ordered In0.5Ga0.5As0.5P0.5 (space group Pmm2, #25)
functional: LDA (VWN)
remark: doubtful: the gap is so narrow that the bands may be crossed or inverted
calculated smallest direct gap: 0.123 eV

CsCl-type RbBr, uniaxial [110] strain of +2.25%
functional: GW (G0W0@PBE)
calculated smallest direct gap: 6.593 eV
measured: unstrained RbBr (rocksalt, Fm-3m): band gap = 7.4 eV

Mo4SeTe7 (space group P3m1)
functional: DFT-LDA
calculated smallest direct gap: 0.652 eV

Hf2InSc2N5 (space group R-3m, #166), P = 6 GPa
functional: r2SCAN meta-GGA
remark: doubtful: the gap is so narrow that the bands may be crossed or inverted
calculated smallest direct gap: 0.877 eV

AlIn2As3 (space group P3m1, #156)
functional: HSE03
calculated smallest direct gap: 0.898 eV

GeC, sheet, uniaxial strain of +0.8% parallel to the shortest primitive vector
functional: HSEsol
calculated smallest direct gap: 2.825 eV

t-HfO2
functional: GW (G0W0@PBE)
calculated smallest direct gap: 6.431 eV
measured: HfO2 (phase not stated): smallest direct gap = 5.9 eV

GaAl6N7 (space group R3m), +0.5% biaxial strain in the (0001) plane
functional: r2SCAN meta-GGA
calculated smallest direct gap: 3.791 eV

Zn3S2Te (space group P3m1, #156)
functional: HSE06 hybrid DFT
calculated smallest direct gap: 1.161 eV

CdAs2O6 (space group P-31m, #162), ε_biax = +0.75% in the (0001) plane
functional: LAK
calculated smallest direct gap: 3.229 eV

B2NP (space group P3m1, #156), uniaxial [1-100] strain of +1%
functional: B3PW91
calculated smallest direct gap: 2.301 eV

Y3SiN4Br (space group P-43m)
functional: HSE06@PBE
calculated smallest direct gap: 3.251 eV

ZrPbSr2O6 (space group Fm-3m, #225)
functional: DFT-LDA
calculated smallest direct gap: 2.707 eV

ordered Ga0.5Al0.5N (space group P3m1, #156)
functional: DFT (PBEsol)
calculated smallest direct gap: 2.587 eV

NbAlO4 (space group P-4m2, #115)
functional: r2SCAN meta-GGA
calculated smallest direct gap: 2.651 eV

ordered W0.5Mo0.5S2 (space group P-6m2, #187), uniaxial [0001] strain of +1%
functional: r2SCAN meta-GGA
calculated smallest direct gap: 1.653 eV
measured: unstrained W0.5Mo0.5S2 (alloy, P63/mmc): smallest direct gap = 1.85 eV (photoluminescence)

ordered Ga0.8Al0.2P0.6As0.4 (space group Cm, #8)
functional: DFT (PBEsol)
calculated smallest direct gap: 1.420 eV

ordered Y2Mg0.5Zn0.5Se4 (space group F-43m, #216), P = 0.5 GPa
functional: PBE0@PBE
calculated smallest direct gap: 2.251 eV

orthorhombic perovskite TiBaO3, +3% biaxial strain in (001), no Poisson relaxation
functional: PBE0
calculated smallest direct gap: 4.817 eV
measured: unstrained TiBaO3 (tetragonal, P4mm): smallest direct gap = 3.05 eV (single crystal, 298 K, from k^2 extrapolation, optical absorption edge)

ordered InP0.4As0.2Sb0.4 (space group Cm, #8)
functional: r2SCAN meta-GGA
remark: doubtful: the gap is so narrow that the bands may be crossed or inverted
calculated smallest direct gap: 0.121 eV

Ga2Se3 (space group P6_122, #178), P = 4.5 GPa
functional: HSE06@PBE
calculated smallest direct gap: 2.145 eV
measured: Ga2Se3 (α, sphalerite, F-43m) at ambient pressure: smallest direct gap = 2.1 eV

NbZrNO3 (space group P2_1, #4)
functional: HSE06 hybrid DFT
calculated smallest direct gap: 3.887 eV

TiAl2BaO6 (space group R32, #155)
functional: HSE06 hybrid DFT
calculated smallest direct gap: 2.880 eV

Mg2ZnO3 (space group P-3m1), +0.8% uniaxial strain along [0001]
functional: GW (G0W0@PBE)
calculated smallest direct gap: 5.248 eV